First-principles data

Task: estimate the optB88-vdW result for In4Al3P5As2 in #160 (remark: doubtful: the result may owe much to the strain of another method's geometry).
Answer: computed smallest direct gap 1.040 eV

Q: What does DD-RSH-CAM give for Sn2PtS6 in #164?
A: The computed smallest direct gap is 2.353 eV.

Q: What does N12 give for Hg2Zn5S7 in #119 (under biaxial strain of -1% in the (001) plane)?
A: The computed smallest direct gap is 1.030 eV.

Q: What does HSE06 hybrid DFT give for CdZn3O4 in #115?
A: The computed smallest direct gap is 1.817 eV and the hole mass (harmonic mean over directions) is 0.588 m_e.
In the lab, CdZn3O4 (alloy, P63mc) shows a band gap of 2.46 eV (film, near-band-edge luminescence).

Q: What does SCAN0 give for LaLuAl2O6 in #123 (external pressure of 3 GPa)?
A: The computed smallest direct gap is 6.309 eV.

Task: estimate the r2SCAN+D3(BJ)-ATM result for Cu3Al2GaSe6 in #5 (using the Cu3Al2InSe6 cell parameters) (remark: doubtful: the cells may differ in a second way, such as a distortion that only some of them made, so their differences needn't come from the stated change).
Answer: computed smallest direct gap 0.998 eV

Task: estimate the HSE06 hybrid DFT result for SbAlO3 in #8.
Answer: computed smallest direct gap 3.994 eV and median energy of the optical transitions 8.765 eV

Q: What does HSE06 hybrid DFT give for SnSe in #11 (-3% axial strain along [100] at fixed cross-section)?
A: The computed smallest direct gap is 0.810 eV and the hole mass (harmonic mean over directions) is 0.119 m_e.
Experiment gives unstrained SnSe (orthorhombic (GeS-type, Pnma)) a smallest direct gap of 1.07 eV (single crystal, 20 K, photoreflectance). Experiment gives unstrained SnSe (orthorhombic, Pnma) a hole mass of 0.15 m_e (density-of-states).

Task: estimate the r2SCAN meta-GGA result for Rb4ZnCdSiSn in #8.
Answer: computed smallest direct gap 0.622 eV

Q: What does GGA-PBEsol give for Pb2Zn5S7 in #160?
A: The computed smallest direct gap is 0.839 eV.

Q: What does HSE06+D3 give for C8H14O6Se2 in #2 (using the C8H14O6S2 cell parameters)?
A: The computed smallest direct gap is 5.922 eV.

Q: What does M06-SX give for Ba2CuInO3S in #129?
A: The computed smallest direct gap is 2.081 eV and the median energy of the optical transitions is 8.230 eV.

Q: What does DD-r2SCANH give for C6Cl2N2S4 in P21/c (at 4 GPa)?
A: The computed smallest direct gap is 1.373 eV.

Q: What does r2SCAN meta-GGA give for Sn2GeS6 in R-3 (at 4 GPa)?
A: The computed smallest direct gap is 1.544 eV.

Task: estimate the HSE06 hybrid DFT result for Ag2PbSiO4 in #82.
Answer: computed smallest direct gap 2.727 eV

Task: estimate the HSE06 hybrid DFT result for Pb4CdS5 in #79.
Answer: computed smallest direct gap 1.562 eV and hole mass (harmonic mean over directions) 0.356 m_e

Q: What does r2SCANh give for Cu2TiSe2Te in Imm2 (-1.5% biaxial strain in the (001) plane)?
A: The computed smallest direct gap is 1.274 eV.

Q: What does revM11 give for C4H6N2S2Sn in #59 (external pressure of 4 GPa)?
A: The computed smallest direct gap is 10.19 eV.

Task: estimate the CAM-B3LYP result for Ca3P2O8 in #64.
Answer: computed smallest direct gap 9.146 eV

Task: estimate the HSEsol result for Kr in #229.
Answer: computed smallest direct gap 8.616 eV
When Kr (solid, Fm-3m) is measured, the band gap is 11.61 eV.

Q: What does GGA-PBEsol give for Rb2CsNbO4 in #121?
A: The computed smallest direct gap is 3.482 eV.

Q: What does GGA-PBEsol give for LuCuO3 in #57 (applied [010]–[001] shear of +1.5%)?
A: The computed smallest direct gap is 0.956 eV.

Q: What does HSE06 hybrid DFT give for MgAs2O6 in #162?
A: The computed smallest direct gap is 5.503 eV, the shear modulus (Hill average) is 90.65 GPa, the Young's modulus (Hill average) is 227.7 GPa, the elastic constant C11 is 396.0 GPa, the elastic constant C12 is 150.3 GPa and the elastic constant C13 is 56.60 GPa.

Task: estimate the HSE06 hybrid DFT result for Ru4Si3Ge in #146 (ε_[1-100] = -1.2%, uniaxial).
Answer: computed smallest direct gap 0.815 eV, energy relative to the unstrained cell 1.941 meV/atom and uniaxial stress, positive in tension -3.997 GPa

Task: estimate the revTPSS result for bixbyite In2O3 in Ia-3.
Answer: computed smallest direct gap 1.096 eV
Experimentally, it has a band gap of 2.9 eV (bixbyite, direct).

Task: estimate the GLLB-SC result for AgZnNbO4 in #82 (under biaxial strain of +1.5% in the (001) plane).
Answer: computed smallest direct gap 4.990 eV

Q: What does GGA-PBEsol give for InSc3N4 in #44 (using the GaSc3N4 cell parameters)?
A: The computed smallest direct gap is 1.982 eV.

Task: estimate the MS-B86bl result for SnGe5SeTe5 in #8.
Answer: computed smallest direct gap 0.575 eV

Task: estimate the DFT-LDA result for Zn5SeTe4 in #8 (ε_[001] = +1%, uniaxial).
Answer: computed smallest direct gap 0.822 eV

Q: What does DD-r2SCANH give for Ca2MoO5 in I4mm?
A: The computed smallest direct gap is 6.647 eV.

Q: What does HSE06 hybrid DFT give for davemaoite (CaSiO3) in #221 (ε_[001] = -4.5%, uniaxial)?
A: The computed smallest direct gap is 7.176 eV, the hole mass (harmonic mean over directions) is 0.867 m_e, the energy relative to the unstrained cell is 19.61 meV/atom and the uniaxial stress, positive in tension is -15.96 GPa.

Q: What does CAM-B3LYP give for Sr2LuO3F in #129 (using the Sr2ScO3F cell parameters)?
A: The computed smallest direct gap is 7.746 eV.